DFT results

[LDA] TaN (P6̄m2, No. 187): bulk elastic modulus = 382 GPa [measured: bulk modulus 369 GPa (powder, synchrotron XRD in a diamond anvil cell to 41 GPa)]
[r2SCAN] Ga₅InP₆ (Cm, No. 8) (remark: doubtful: it includes the strain energy of another functional's geometry): ΔEf = -0.46 eV atom⁻¹
[r2SCAN] Hg₆SSe₃Te₂ (P3m1, No. 156): volume per atom = 31.0 Å³/atom
[r2SCAN] CsNaHI (P4mm): C11 = 22.50 GPa, C12 = 6.35 GPa, C13 = 3.78 GPa, C33 = 28.20 GPa, C44 = -1.21 GPa
[PBE] SiGe5N8 (Pm): theoretical energy gap = 2.55 eV
[PBEsol] FePt₃ (Pm3̄m, No. 221), using the Ni₃Fe cell parameters: electronic density of states near the Fermi level (within about 0.2 eV) = 1.101 states/eV per atom, highest spin moment of any atom = 2.403 μB [measured: unstrained FePt3 (Cu3Au type, Pm-3m): ordered moment 3.3 μB (for Fe, atomically ordered, neutron diffraction)]
[PET-OMat-S (machine-learned potential)] PdGaMn₆N₂ (Fm3̄m, No. 225): ΔEf = -0.31 eV atom⁻¹
[LDA] TiMoS4 (P-6m2) (remark: doubtful: it includes the strain energy of another functional's geometry): ΔEf = -1.20 eV atom⁻¹
[PBE] AlInCu₂O₄ (P3̄m1, No. 164), uniaxial strain ∥ [11̄00]: +3.6%, transverse dimensions constant: strain energy = 8.278 meV atom⁻¹, axial stress under uniaxial loading (tensile positive) = 5.762 GPa
[r2SCAN] Ga₂BeO₄ (P2₁/m, No. 11), biaxial ε∥ = +1.2%, (001) plane: volume per atom = 11.4 Å³/atom
[SevenNet-l3i5 (machine-learned potential)] Cd₃SnS₄ (Cmmm, No. 65): lowest zone-center optical phonon frequency (negative if imaginary) = 33.00 cm⁻¹
[HSE06@PBE] HgInAsS₃ (Cc, No. 9), biaxial ε∥ = +1.5%, (001) plane: theoretical energy gap = 1.49 eV